Calculated properties

## Cu3Au-type CrPt3
DFT-PBEsol results
lattice constant a: 3.861 Å
expt.: a = 3.873 Å (diffraction)

## fluorite-type PtSn2 [Fm-3m, No. 225], Lu replacing Pt, substitution level 1/8
vdW-DF-cx results
remark: doubtful: it includes the strain energy of another functional's geometry
substitution energy: 1.56 eV

## Sr2Pd4As3Sb [P-4m2, No. 115], neutral Sb on the Pd site (site 1 of 3), 30-site supercell
DFT-PBEsol results
density of states within about 0.4 eV of the Fermi level: 0.427 states/eV per atom

## β-MoGe2 [I4/mmm], Ni substituting for Ge, 1 in 18
OFR2 results
remark: doubtful: it includes the strain energy of another functional's geometry
substitution energy: 1.07 eV

## MgCd2Sn3O6 [P1], In substituting for Cd (site 1 of 2), 1 in 4
MVS results
computed widest gap near the Fermi level: 2.100 eV
computed gap between filled and empty levels: 0.000 eV

## VCu2 [P6/mmm], (10-10) surface, 7.2 Å film
rev-vdW-DF2 results
work function: 5.32 eV

## MgPbS2 [R-3m, No. 166]
r2SCAN+rVV10 results
hole mass (harmonic mean over directions): 0.341 m_e

## WMo2CrN4 [P-6m2, No. 187]
DFT-HSE06 results
density of states within about 0.2 eV of the Fermi level: 0.380 states/eV per atom